DFT results

compound; symmetry; case; functional; remark; result; measured
ZrTaSi2; Pmc2_1; -; PBEsol; -; average DOS within approximately ±0.4 eV of the Fermi level 0.433 states/eV per atom; -
Hg3SeTe2; P3m1; -; PBEsol+D3; -; formation energy from the elements -0.11 eV atom⁻¹; -
Cd2HgZn3Se6; P3m1; -; PBE+D3(BJ); -; theoretical direct gap E_g,dir 0.227 eV; -
ordered Ga0.5In0.5N; P4/mmm; on the lattice of ScInN2; PBEsol; -; "elastic modulus C13 105.8 GPa; elastic modulus C33 189.2 GPa; elastic modulus C44 131.1 GPa"; -
KInS2; R-3m; +0.75% biaxial strain in the (0001) plane; HSE06@PBE; -; theoretical band gap 2.88 eV; -
SiGe; P-6m2; +1% uniaxial strain along [11-20]; PET-OMat-S (machine-learned potential); without LO-TO splitting; highest optical phonon frequency at Γ 447 1/cm; Si0.5Ge0.5 (diamond-type random alloy, Fd-3m): highest zone-centre phonon = 490 cm⁻¹ (film, 300 K, Raman scattering)
FePtGa2; P4/mmm; -; SevenNet-l3i5 (machine-learned potential); -; formation energy from the elements -0.31 eV atom⁻¹; -
ordered In0.5Ga0.5S; R3m; -1% biaxial strain in the (0001) plane; MACE-MPA-0+D3(BJ) (machine-learned potential); without LO-TO splitting; highest optical phonon frequency at Γ 329 1/cm; -
BeBrCl; Ima2; +1% uniaxial strain along [001]; r2SCAN+D3(BJ); -; "lattice parameter a 5.355 Å; unit cell dimension b 5.381 Å; lattice parameter c 10.13 Å; volumetric mass density 2.829 g/cm3; mean nearest-neighbour (NN) spacing 2.080 Å; shortest Cl–X distance (X in the first shell) 2.025 Å"; -
Cd3ZnSe2Te2; P3m1; -; Stillinger-Weber (force field); -; B_0 49 GPa; -
ScInN2; C2/m; +2.25% shear strain between [001] and [010]; PBEsol; without LO-TO splitting; highest optical phonon frequency at Γ 584 1/cm; -
ordered Hf0.75Zr0.25Mo2; R3m; -0.8% biaxial strain in the (0001) plane; PBEsol; -; strain perpendicular to the (0001) plane 0.844 %; -